Calculations on Sr2LaNbO6 [R-3] with DFT-r2SCAN yield a cell length a of 6.069 Å, a c-axis length of 14.34 Å, a mass density of 5.479 g/cc, a nearest-neighbor distance averaged over all atoms of 2.140 Å and a minimum nearest-neighbour distance for Nb of 2.003 Å.
Calculations on BaSeSO6 [R3] (+1.6% biaxial strain in the (0001) plane) with HSE06+D3 yield a cell length a of 6.497 Å, a c-axis length of 17.36 Å, a mass density of 2.704 g/cc, a nearest-neighbor distance averaged over all atoms of 1.659 Å, a distance from sulfur to the closest atom in its first coordination shell of 1.437 Å and a longest S bond length in the first coordination shell of 1.437 Å.
Calculations on SrNiTeO6 [P312] with DFT-r2SCAN yield a cell length a of 5.012 Å, a c-axis length of 5.458 Å, a mass density of 5.173 g/cc and a nearest-neighbor distance averaged over all atoms of 1.951 Å.
Calculations on CaCl2 [P42/mnm] with DFT-HSE06 yield a cell length a of 6.431 Å, a c-axis length of 4.192 Å, a mass density of 2.126 g/cc and a nearest-neighbor distance averaged over all atoms of 2.753 Å. As measured, CaCl2 (Pnnm) has a density of 2.15 g/cm³ (given as specific gravity).
With DFT-HSE06, we obtain for Cu2O [Pn-3m] a cell length a of 4.281 Å, a mass density of 6.055 g/cc, a nearest-neighbor distance averaged over all atoms of 1.854 Å, a distance from copper to the closest atom in its first coordination shell of 1.854 Å and a longest Cu bond length in the first coordination shell of 1.854 Å. Experiment gives it a = 4.268 Å (cuprite) and a density of 6 g/cm³ (293 to 298 K).
Calculations on CrB-type CaSi [Cmcm] (-2% uniaxial strain along [100]) with DFT-r2SCAN yield a cell length a of 4.454 Å, a unit-cell edge length b of 10.75 Å, a c-axis length of 3.918 Å, a mass density of 2.414 g/cc, a nearest-neighbor distance averaged over all atoms of 2.753 Å and a distance from silicon to the closest atom in its first coordination shell of 2.445 Å. Experiment gives CaSi (Cmcm) a = 4.59, b = 10.795, c = 3.91 Å (diffraction, on the paper's own axes). Experiment gives unstrained CaSi (Cmcm) a density of 2.39 g/cm³.
Calculations on ScGe2 [Cmcm] (+1% biaxial strain in the (001) plane) with DFT-r2SCAN yield a cell length a of 3.913 Å, a unit-cell edge length b of 15.18 Å, a c-axis length of 3.765 Å, a mass density of 5.651 g/cc, a nearest-neighbor distance averaged over all atoms of 2.684 Å and a distance from scandium to the closest atom in its first coordination shell of 2.809 Å.
With r2SCAN+D3(BJ), we obtain for AuPS2 [Pm] a cell length a of 5.308 Å, a unit-cell edge length b of 3.221 Å, a c-axis length of 5.525 Å, a mass density of 5.540 g/cc, a nearest-neighbor distance averaged over all atoms of 2.107 Å and a mean S NN distance of 2.083 Å.